Calculated properties

## Ta2V2CN3 in P3m1
PBE results
mean atomic volume: 9.8 Å³/atom

## Ge₃C₂S₂ in P3
r2SCAN results
mean atomic volume: 19.5 Å³/atom

## CsCl-type MgY
PET-OMat-S (machine-learned potential) results
mean atomic volume: 27.4 Å³/atom
measured: volume 27.20 Å³/atom (diffraction)

## V₅CN₄ in I4/m
PBE results
mean atomic volume: 8.8 Å³/atom

## B1 YAs, at 4.5 GPa
PBEsol results
mean atomic volume: 22.6 Å³/atom
measured: YAs (Fm-3m) at ambient pressure: volume 24.21 Å³/atom (diffraction)

## Ge₂ZrTiO₆ in R3m, +1.2% uniaxial strain along [0001]
PBEsol results
mean atomic volume: 13.2 Å³/atom

## Li₂NbTaO₆ in R3
MACE-MPA-0 (machine-learned potential) results
mean atomic volume: 11.7 Å³/atom

## Ta2O5 in I4/mmm, at 4.5 GPa
PBE results
mean atomic volume: 18.7 Å³/atom
measured: Ta2O5 (Pmmm) at ambient pressure: volume 12.73 Å³/atom (diffraction)

## CoAuCu in P3m1
PBEsol results
mean atomic volume: 13.3 Å³/atom

## ZrTiSi2 in Pmc21
PBEsol results
mean atomic volume: 16.0 Å³/atom

## GeF₄ in I4/mmm, at 2 GPa
PBE+D3(BJ) results
mean atomic volume: 11.7 Å³/atom
measured: GeF4 (I-43m) at ambient pressure: volume 16.50 Å³/atom (diffraction)

## Bi₃Sb in R3m, +1.5% biaxial strain in the (0001) plane
PBEsol results
mean atomic volume: 33.8 Å³/atom

## TiCoSi in P-62m, -1.2% biaxial strain in the (11-20) plane
PET-OMat-S (machine-learned potential) results
mean atomic volume: 12.8 Å³/atom

## Sr₃Fe₂O₅ in Immm
PBE+U results
mean atomic volume: 15.0 Å³/atom

## B₃PSb₂ in P3m1, -1% biaxial strain in the (0001) plane
PBEsol results
mean atomic volume: 15.5 Å³/atom

## Si₄C₃Ge in P-43m
PBE results
mean atomic volume: 13.0 Å³/atom

## KIn₂Cl₃ in Immm
LDA results
mean atomic volume: 29.2 Å³/atom

## delafossite CuAlO₂ in R-3m, -0.8% biaxial strain in the (0001) plane
PBEsol results
mean atomic volume: 9.8 Å³/atom
measured: unstrained CuAlO2 (R-3m): volume 10.04 Å³/atom (diffraction)

## Ti₄PtNi₃Si₄ in Pm, +1.2% biaxial strain in the (001) plane
CHGNet 0.3.0 (machine-learned potential) results
mean atomic volume: 13.8 Å³/atom

## LaTiO₂Se in P4/mmm
PBEsol results
mean atomic volume: 15.9 Å³/atom

## KRbGe2O3 in R-3m
MACE-MPA-0 (machine-learned potential) results
mean atomic volume: 20.8 Å³/atom

## Ga₃AlP₄ in Pmm2, -1% uniaxial strain along [001]
PET-OMat-S (machine-learned potential) results
mean atomic volume: 20.8 Å³/atom

## ZnNTe3 in C2/m
PBE+D3(BJ) results
mean atomic volume: 23.5 Å³/atom

## TiRuIrAl in P4mm, -1% uniaxial strain along [110]
PBEsol results
mean atomic volume: 13.8 Å³/atom